Calculated properties

With DFT-LDA, we obtain for Pb2ZrGeN4 (space group Cm) (-1% biaxial strain in the (100) plane) a CBM effective mass of 0.45 m₀. Calculations on face-centered cubic Ag (uniaxial [110] strain of +3%) with r²SCAN yield a calculated E_gap of 0.00 eV. Experimentally, unstrained Ag (Fm-3m) has a band gap of 0 eV (a metal, no gap). With GGA-PBEsol, we obtain for MgSnN2 (space group P3m1, no. 156) (remark: without LO-TO splitting) a top zone-centre optical mode of 651 cm^-1. With MACE-MPA-0 (machine-learned potential), we obtain for rutile TaO2 (space group P42/mnm) (at 6 GPa) an average volume per atom of 11.7 Å³ per atom. Experimentally, TaO2 (I41/a) at ambient pressure has a volume of 11.31 Å³/atom (diffraction).